First-principles data

PBEsol run on Ga₃Ni₂Co (P4/mmm, No. 123), at p = 8 GPa finished: volume = 11.3 Å³ per atom
LDA run on AgK₂SbO₄ (I4̄, No. 82) finished: volume = 17.1 Å³ per atom
LDA run on BaIrSnO6 (P312) (remark: not the ground state; doubtful) finished: volume = 15.0 Å³ per atom
HSE06 run on AgPdZn₃ (C2/c, No. 15) finished: volume = 15.1 Å³ per atom
PBEsol run on In3GaTe6 (R3) finished: volume = 30.7 Å³ per atom
BEEF-vdW run on PbB₂S₃F₂ (P31m, No. 157) finished: volume = 18.1 Å³ per atom
PBEsol run on Ta7Cr (Cmmm) finished: volume = 16.9 Å³ per atom
MS0 run on SrGe₂Te₃ (P3̄m1, No. 164) finished: volume = 30.1 Å³ per atom
LDA run on SnHf₄C₂As (P6̄m2, No. 187) finished: volume = 15.9 Å³ per atom
LDA run on SnSr₃S₄ (Pmm2, No. 25), at p = 6 GPa finished: volume = 23.2 Å³ per atom
r²SCAN run on ScSbTi4O11 (Cm) finished: volume = 12.0 Å³ per atom
r²SCAN run on SnCs₂BrCl₃I₂ (Fmm2, No. 42), (100) plane strained biaxially by +2% finished: volume = 38.3 Å³ per atom
PET-OMAD-S (machine-learned potential) run on GaAuSe₂ (P4₂/m, No. 84) finished: volume = 28.8 Å³ per atom
PBEsol run on Cu₂GeSiAs₄ (I4̄2m, No. 121) finished: volume = 20.4 Å³ per atom
MS0 run on Hf₃CN₂ (I4/mmm, No. 139) finished: volume = 11.7 Å³ per atom
PBEsol run on wurtzite BP, uniaxial strain ε = -1.6% along [112̄0] finished: volume = 11.4 Å³ per atom; vs lab value: unstrained BP (F-43m): volume = 11.77 Å³/atom (diffraction)
PBEsol run on Ruddlesden-Popper SnBa₂O₄, (001) plane strained biaxially by +1.6% finished: volume = 16.5 Å³ per atom; vs lab value: unstrained SnBa2O4 (I4/mmm): volume = 16.17 Å³/atom (diffraction)
r²SCAN run on HfTe (P6̄m2, No. 187), at p = 8 GPa finished: volume = 21.9 Å³ per atom
PBEsol run on GaLiSbH (P3m1, No. 156) finished: volume = 18.6 Å³ per atom
rMS-RPBEl run on rock-salt CdO finished: volume = 13.6 Å³ per atom; vs lab value: volume = 12.95 Å³/atom (diffraction)
r²SCAN run on Cr₃VS₆ (R3̄, No. 148) (remark: not the ground state) finished: volume = 17.6 Å³ per atom
MACE-MPA-0 (machine-learned potential) run on MgCdCu2 (Fm-3m) finished: volume = 15.8 Å³ per atom
OFR2 run on ScTi3N4 (Cmmm) finished: volume = 9.8 Å³ per atom
LAK run on D0c AlPt₃ finished: volume = 15.3 Å³ per atom
LDA run on AuBa₂As (Fm3̄m, No. 225) finished: volume = 29.2 Å³ per atom
LDA run on rutile-type CaCl₂ finished: volume = 26.3 Å³ per atom; vs lab value: CaCl2 (Pnnm): volume = 28.09 Å³/atom (diffraction)
optPBE-vdW run on Sc₂Cu₂STe₃ (C2, No. 5), (100) plane strained biaxially by +0.5% finished: volume = 24.1 Å³ per atom
vdW-DF2 run on Ga3InP3Sb (Amm2) finished: volume = 26.8 Å³ per atom
rev-vdW-DF2 run on Nb2TaRh (P4/mmm) finished: volume = 16.9 Å³ per atom
LAK run on Ga2Al3N5 (I4/mmm) finished: volume = 8.8 Å³ per atom
PET-MAD-S 1.6+D3(BJ) (machine-learned potential) run on YFrSe₂ (R3̄m, No. 166) finished: volume = 33.3 Å³ per atom
r²SCAN run on zinc-blende BeS (F-43m), +1% uniaxial strain along [110] finished: volume = 14.5 Å³ per atom